* Ta$_{4}$WC$_{5}$ (I4/mmm, no. 139): MACE-MPA-0 (machine-learned potential) elastic tensor component C$_{44}$ 161.7 GPa, Poisson's ratio (Voigt–Reuss–Hill average) 0.284, longitudinal sound speed in the polycrystalline material 6.699 km s⁻¹, transverse acoustic velocity v$_{T}$ in polycrystalline form 3.682 km s⁻¹, Debye temperature from elastic constants 548.8 K
* (001)-oriented WAg surface (Cmme, no. 67), 9.3 Å film: r²SCAN+D3(BJ)-ATM mean density of states in a window of roughly ±0.2 eV centred on E$_{F}$ 0.566 states/eV per atom
* Nb2Mn3Al (P63/mmc): SevenNet-0 (machine-learned potential) elastic tensor component C$_{44}$ 33.33 GPa, Poisson's ratio (Voigt–Reuss–Hill average) 0.386, longitudinal sound speed in the polycrystalline material 5.710 km s⁻¹, transverse acoustic velocity v$_{T}$ in polycrystalline form 2.457 km s⁻¹, Debye temperature from elastic constants 343.0 K
* (001)-oriented Ge$_{2}$Si$_{3}$ surface (C2/c, no. 15), 15.5 Å film, hydrogen-capped: HSE06 E$_{vac}$ − E$_{CBM}$ 3.43 eV
* Ra$_{2}$CdBi$_{2}$ (Ibam, no. 72): HSE06 calculated maximum gap around the Fermi energy 0.534 eV, calculated highest occupied to lowest unoccupied eigenvalue gap 0.534 eV
* tungstenite (WS$_{2}$) (P6$_{3}$/mmc, no. 194), Ru substitutional on W, 1 in 8: r²SCAN0 (remark: doubtful) calculated maximum gap around the Fermi energy 0.744 eV, calculated highest occupied to lowest unoccupied eigenvalue gap 0.744 eV [observed: WS2 (layered van der Waals crystal, P63/mmc): band gap 1.4 eV (300 K, ionic liquid-gated ambipolar transistor transfer curves)]
* U2PN2 (P-3m1), (11-20) surface, 5.6 Å film: LDA mean density of states in a window of roughly ±0.2 eV centred on E$_{F}$ 1.983 states/eV per atom, electron spin polarization in an energy window around E$_{F}$ 73.43 %, highest spin moment of any atom 0.992 Bohr magnetons
* Ti4Ru (R-3m), (10-10) surface, 7.7 Å film: r2SCAN surface energy 2.42 J/m^2
* (110)-oriented RhAl$_{8}$ surface (I4/mmm, no. 139), 11.9 Å film: HSEsol work function Φ 4.70 eV
* Ga4VO8 (C2/m), Si substituting for Ga (4-fold site), 1 in 8: r²SCAN+rVV10 substitution energy -2.12 eV
* Hf$_{4}$Bi$_{2}$AsP (P$\bar{3}$m1, no. 164), neutral Hf self-interstitial, 32-atom cell: r2SCAN mean density of states in a window of roughly ±0.4 eV centred on E$_{F}$ 0.343 states/eV per atom
* CrMo2CN2 (P-6m2), (11-20) surface, 8.5 Å film: HSE06 (remark: doubtful: it includes the strain energy of another functional's geometry) surface energy 2.63 J/m^2
* (001)-oriented Rb$_{2}$CuCl$_{2}$Br$_{2}$ surface (Cmce, no. 64), 3.6 Å film: LDA E$_{vac}$ − E$_{CBM}$ 5.13 eV
* La$_{4}$PtSeS$_{2}$ (P2/m, no. 10), P substitutional on S (site 1 of 2), 1 in 8: r2SCAN mean density of states in a window of roughly ±0.4 eV centred on E$_{F}$ 0.664 states/eV per atom
* MgSnP (P4/nmm), (100) surface, 17.5 Å film: LDA work function Φ 4.08 eV
* Y$_{5}$SnSi$_{2}$ (I4/mcm, no. 140), neutral Si-site vacancy, 32-atom cell: optPBE-vdW mean density of states in a window of roughly ±0.4 eV centred on E$_{F}$ 1.084 states/eV per atom